DFT results

Measurements on GeO2 (P42/mnm) find a shear modulus of 150.8 GPa (rutile structure, 298 K, isotropic average), a Young's modulus of 378 GPa (tetragonal), a Poisson's ratio of 0.256 (rutile, 293 K, Hill average of single-crystal elastic constants, ultrasonic pulse), a C11 of 337.2 GPa (single crystal, ultrasonics), a C12 of 188.2 GPa (rutile structure, 298 K) and a C13 of 187.4 GPa (rutile structure, 298 K). We ran vdW-DF3-opt2 on rutile germanium(IV) oxide and found that its shear modulus (isotropic average) is 128 GPa, its polycrystalline elastic modulus E is 322 GPa, its isotropic transverse contraction ratio is 0.258, its C11 is 280 GPa, its C12 is 171 GPa and its C13 is 159 GPa.
When cubic elpasolite Cs2KMnF6 is calculated with revTPSS, the shear modulus (isotropic average) is 15.9 GPa, the polycrystalline elastic modulus E is 40.8 GPa and the isotropic transverse contraction ratio is 0.283.